When α-SnO in P4/nmm (+3% biaxial strain in the (001) plane, other dimensions held) is calculated with PBE (remark: doubtful: it includes the strain energy of another functional's geometry), the elastic strain energy is 2.137 meV atom⁻¹. We ran PW91 on C$_2$TaZr in R$\bar{3}$m, no. 166 and found that its density of states within about 0.2 eV of the Fermi energy is 0.282 states/eV per atom and its average v$_F$ is 7.254 10⁵ m/s. When GeSiCSn in Pmm2 (at 12 GPa) is calculated with r2SCAN, the lattice parameter a is 3.144 angstrom, the unit cell dimension b is 3.858 angstrom, the lattice constant c is 5.368 angstrom, the crystal density is 5.902 g/cm3, the average nearest-neighbor distance is 2.055 angstrom and the shortest bond length from C to its first coordination sphere is 1.860 angstrom. When a sheet of HgSbSe2S is calculated with r2SCAN, the harmonic mean of the directional hole effective masses is 0.245 m_0. When CrO$_6$TiTl$_4$ in C2/c, no. 15 is calculated with PBE+U, the highest spin magnetic moment among all atomic sites is 2.980 Bohr magnetons. When InLiO in P4/mmm, no. 123 is calculated with r2SCAN, the formation energy from the elements is -1.28 eV atom⁻¹. We ran PBE on In$_8$N$_5$P$_3$ in P3m1, no. 156 (under biaxial strain of -1.5% in the (0001) plane) and found that its cell volume per atom is 19.1 Å3/atom. When CuF$_6$KMn in P$\bar{1}$, no. 2 is calculated with PBE+U, the highest spin magnetic moment among all atomic sites is 3.800 Bohr magnetons. We ran LDA on BiGaNi$_2$ in Pmc2$_1$, no. 26 and found that its density of states within about 0.2 eV of the Fermi energy is 0.342 states/eV per atom. When ordered Ge$_{0.75}$Si$_{0.25}$O$_2$ in Cmmm, no. 65 (under biaxial strain of +0.5% in the (100) plane) is calculated with PBE0@PBE, the calculated direct band gap is 4.335 eV. When ordered In$_{0.5}$Ga$_{1.5}$O$_3$ in R3, no. 146 (-2.25% axial strain in the [0001] direction) is calculated with PBEsol, the electron effective mass m* is 0.20 m_0. When FeNbO$_6$Pb$_2$ in P4/mmm, no. 123 (under biaxial strain of -1.5% in the (100) plane) is calculated with PBEsol, the density of states within about 0.2 eV of the Fermi energy is 0.335 states/eV per atom, the spin polarization P close to the Fermi level is -50.51 %, the highest spin magnetic moment among all atomic sites is 2.731 Bohr magnetons, the elastic strain energy is 5.888 meV atom⁻¹ and the average of the two in-plane principal stresses (tension taken as positive) is -4.529 GPa. Experiment gives unstrained PbFe0.5Nb0.5O3 (alloy, rhombohedral perovskite, R3) an ordered moment of 2.55 μB (polycrystal, for Fe, 4.2 K, neutron diffraction). We ran CHGNet 0.3.0+D3(BJ) (machine-learned potential) on Mo$_2$SSe$_7$W$_2$ in Cm, no. 8 (under biaxial strain of -1.5% in the (100) plane) and found that its elastic strain energy is 5.950 meV atom⁻¹ and its average of the two in-plane principal stresses (tension taken as positive) is -3.150 GPa. We ran LDA on hexagonal close-packed Ti (uniaxial strain ∥ [0001]: +2.25%, transverse dimensions constant) (remark: without LO-TO splitting) and found that its highest-frequency Γ mode without LO–TO splitting is 185 1/cm. When ordered Ga$_{0.5}$Al$_{0.5}$P in P$\bar{4}$m2, no. 115 is calculated with PBE, the Hill shear modulus is 47.99 GPa, the Young's modulus (Voigt–Reuss–Hill average) is 119.2 GPa, the elastic stiffness c11 is 150.4 GPa, the elastic stiffness c12 is 27.02 GPa and the elastic stiffness c13 is 54.11 GPa. When Mg$_2$PdZn in P4/mmm, no. 123 (+1% axial strain in the [001] direction) is calculated with PBEsol, the cell volume per atom is 16.4 Å3/atom. We ran HSEsol on NaLiSe2 in P3m1 (on the lattice of NaLiS2) and found that its calculated E$_{gap}$ is 1.15 eV. We ran revTPSS on AsIPbSr in Pmm2, no. 25 (remark: doubtful: it includes the strain energy of another functional's geometry) and found that its formation energy from the elements is -0.66 eV atom⁻¹. When Li2ZrTeO6 in R3 (-1.6% biaxial strain in the (0001) plane) is calculated with r2SCAN+D3(BJ)-ATM+SOC, the cell volume per atom is 10.4 Å3/atom. Experimentally, unstrained Li2ZrTeO6 (R3) has a volume of 10.69 Å³/atom (diffraction). We ran revPBE on CuGa$_4$Ru in Pmmm, no. 47 (under biaxial strain of +1.5% in the (001) plane) and found that its calculated E$_{gap}$ is 0.00 eV. When Ba$_2$OS in R$\bar{3}$m, no. 166 is calculated with PBEsol, the formation energy from the elements is -2.32 eV atom⁻¹. When Sn4S3Se5 in Cm (+2% biaxial strain in the (100) plane, other dimensions held) is calculated with LDA (remark: doubtful), the harmonic mean of the directional hole effective masses is 0.662 m_0. We ran LDA on CrHO$_2$ in I4/m, no. 87 and found that its magnetization M is 0.72 μB/atom. We ran SevenNet-l3i5 (machine-learned potential) on a 2D form of Sc$_2$Te$_3$ and found that its frequency of the lowest Γ-point optical mode (negative values denote imaginary frequencies) is 39.46 1/cm.